| crystal | space group | system | theory | remark | result | measured |
|---|---|---|---|---|---|---|
| CdHg2Zn3Se6 | Pmm2, #25 | neutral selenium vacancy defect (Vac_Se) (site 3 of 6), 24-atom supercell, elemental reference states | hybrid DFT (HSE06) | doubtful: it includes the strain energy of another functional's geometry | formation energy 1.8 eV | - |
| TlFeBr3 | Pnma | - | DFT-PBEsol | - | lattice constant a 9.120 Å; lattice constant b 3.798 Å; lattice constant c 15.07 Å; density 6.360 g/cm³; mean distance to the nearest neighbour 2.697 Å; shortest distance between two atoms 2.527 Å | - |
| HfSnGe2O8 | Cmmm, #65 | (010)-oriented surface, 9.9 Å thick | DFT (r2SCAN) | - | electron affinity 5.3 eV | - |
| Cd6S4SeTe | P3m1, #156 | neutral cadmium vacancy defect (Vac_Cd) (site 1 of 6), 36-atom supercell, elemental reference states | r2SCAN+D3(BJ)-ATM | doubtful: it includes the strain energy of another functional's geometry | formation energy 4.2 eV | - |
| YPdAuAg | I-4m2 | neutral Y-on-Ag antisite, 32-atom cell | DFT (r2SCAN) | - | density of states within about 0.4 eV of the Fermi level 0.454 states/eV per atom | - |
| KAlSe2 | C2/c, #15 | - | HSE06+BSE | - | reflectance at 589 nm 14.77 %; refractive index at 589 nm 2.248 | - |
| TiSnS4 | P2_1/c, #14 | (001)-oriented surface, 12.2 Å thick | DFT (r2SCAN) | - | ionization energy 5.6 eV | - |
| Sn2Ge3Se2Te3 | R3m, #160 | (11-20)-oriented surface, 8.3 Å thick | HISS | - | electron affinity 4.0 eV | - |
| Y3RhPd2Sn3 | P-62m, #189 | (10-10)-oriented surface, 19.5 Å thick | r2SCAN+SOC | doubtful: it includes the strain energy of another functional's geometry | surface energy 1.4 J/m² | - |
| triiron aluminide | I4/mmm, #139 | (100)-oriented surface, 8.0 Å thick | hybrid DFT (HSE06) | - | largest spin moment on one atom 3.155 μB | - |
| RbKCa2Sb2 | P4mm | - | vdW-DF2 | - | hole mass (harmonic mean over directions) 2.655 m_e | - |
| SrAgVTe3 | P2_1/m, #11 | neutral vanadium vacancy defect (Va_V), 24-atom supercell, elemental reference states | MACE-MPA-0 (machine-learned potential) | - | formation energy 1.1 eV | - |
| BaSr3S4 | P4/mmm | neutral S vacancy (next to 6 Sr), 32-atom cell | r2SCAN+rVV10 | - | net spin moment of the cell 0.000 μB; largest spin moment on one atom 0.000 μB | - |
| Ba2BiNbO6 | I4/m, #87 | neutral niobium-on-bismuth antisite (Nb_Bi), 40-atom supercell, elemental reference states | DFT (r2SCAN) | - | formation energy -2.9 eV | - |
| Rb3Li2I5 | Immm, #71 | - | hybrid DFT (HSE06) | - | formation energy -1.6 eV per atom | - |
| Mn2Fe5Al | I4/mmm, #139 | (100)-oriented surface, 3.9 Å thick | DFT-PBEsol | doubtful | magnetic moment 1.2 μB per atom | - |
| BiSbSSeTe | C2/m | - | PBE0 | doubtful: it includes the strain energy of another functional's geometry | energy of mixing from Sb2SSeTe and Bi2SSeTe in the C2/m structure -5.946 meV/atom | - |
| YbAu2 | I4/mmm, #139 | - | DFT (r2SCAN) | doubtful | volume 21 Å³ per atom | volume = 19.53 Å³/atom (diffraction) |
| MgPb2S2Se | I4/mmm | neutral Pb interstitial, 30-atom cell, from the pure elements | DFT-PBEsol | - | formation energy 2.6 eV | - |
| Mg3ZnO4 | C2/m | - | WC | - | calculated widest gap near the Fermi level 2.372 eV; calculated gap between filled and empty levels 2.372 eV | - |
| KAgReCl6 | P312, #149 | - | MACE-MPA-0 (machine-learned potential) | - | volume 31 Å³ per atom | - |
| LaNi2In | P6_3/mmc, #194 | barium dopant on a lanthanum site (Ba_La), substituted fraction x = 1/8 | PET-OMAD-S (machine-learned potential) | - | substitution energy 1.1 eV | - |
| Sr2CdO3 | P-3m1 | (10-10) surface, 15.4 Å film | hybrid DFT (HSE06) | doubtful: the cells may differ in a second way, such as a distortion that only some of them made, so their differences needn't come from the stated change | calculated smallest direct gap 2.515 eV | - |
| ScPt5P | P4/mmm, #123 | neutral scandium vacancy defect (Vac_Sc), supercell size: 28 atoms | hybrid DFT (HSE06) | - | density of states within about 0.4 eV of the Fermi level 0.262 states/eV per atom | - |
| MgPt2Zn2Ga2 | R-3m, #166 | (11-20)-oriented surface, 4.3 Å thick | DFT-PBEsol | - | density of states within about 0.2 eV of the Fermi level 0.476 states/eV per atom | - |
| B2 CoAl | Pm-3m | Cu substituting for Co, 1 in 16 | DFT-PBEsol | - | substitution energy 1.1 eV | - |
| anti-B-sesquioxide-type magnesium nitride | C2/m, #12 | (100)-oriented surface, 15.3 Å thick | DFT (LDA) | - | calculated band gap 0.8 eV | bulk Mg3N2 (Ia-3): band gap = 2.8 eV |
| Mg3Au2Ag2 | R-3m, #166 | (0001)-oriented surface, 6.7 Å thick | DFT (r2SCAN) | doubtful | work function 3.8 eV | - |
| SnZrBr6 | C2/m, #12 | 2D sheet, 1 monolayer | HSE06+D3 | - | electron effective mass 0.62 electron masses | - |
| barium triselenide | Cmcm, #63 | - | DFT (LDA) | doubtful: it includes the strain energy of another functional's geometry | formation energy -1.0 eV per atom | - |
| WMo3Se4Te4 | Cm, #8 | 2D sheet, layer count 3 | HSE06+D3 | - | cleavage energy 0.4 J/m² | - |
| Hf3S5Te | P31m | neutral S vacancy (site 1 of 2), 27-atom cell, from the pure elements | HSE06+D3(BJ) | doubtful: it includes the strain energy of another functional's geometry | formation energy 4.9 eV | - |